formula; space group; case; method; remark; atomic volume [Å³/atom]; experimental value
monoclinic C₄H₇BrINTe₂; Cc, No. 9; -; DFT-HSE06; -; 18; -
tetragonal Ge; P4₃2₁2, No. 96; (001) biaxial strain, ε = +1%; DFT-PBEsol; -; 21; unstrained Ge (P43212): volume 20.45 Å³/atom (diffraction)
monoclinic Cd₂MgSSe₂; Cm, No. 8; -; PET-OMat-S+D3(BJ) (machine-learned potential); -; 26; -
rock-salt YS; Fm-3m; -; PET-OMat-S (machine-learned potential); -; 21; volume 20.65 Å³/atom (diffraction)
orthorhombic NiCoSi; Pnma, No. 62; external pressure of 20 GPa; DFT-PBEsol; -; 10; -
monoclinic CuAg; P2₁/m, No. 11; uniaxially strained by +0.75% along [001]; MACE-MPA-0 (machine-learned potential); -; 15; -
monoclinic AlGa₂P₃; Cm, No. 8; Cm configuration, 44% heteroatomic pairs; PBEsol+D3(BJ); -; 20; -
tetragonal InMnZr₂; P4/mmm, No. 123; -; DFT-PBEsol; -; 19; -
MgGe2; P42/mnm; -; r2SCAN+rVV10; -; 25; -
In3B3As4Sb2; P3m1; -; DFT-r2SCAN; -; 23; -
monoclinic TaMg₂N₃; C2/c, No. 15; uniaxially strained by -0.75% along [010]; mBEEF; -; 12; -
rhombohedral Ni₂Co₂Fe; R3m, No. 160; (0001) biaxial strain, ε = -1.5%; DFT-HSE06; doubtful; 12; -
rhombohedral La₂MgSiO₆; R3̄, No. 148; (0001) biaxial strain, ε = -1.2%; PET-OMat-S (machine-learned potential); -; 11; -
monoclinic WRe₄Ta₂; C2/m, No. 12; -; vdW-DF2; -; 17; -
orthorhombic Ti₂WHfSi₄; Pmm2, No. 25; external pressure of 6 GPa; DFT-PBEsol; -; 15; -
hexagonal PdHfSb; P6̄2m, No. 189; (0001) biaxial strain, ε = +1%; DFT-r2SCAN; -; 20; -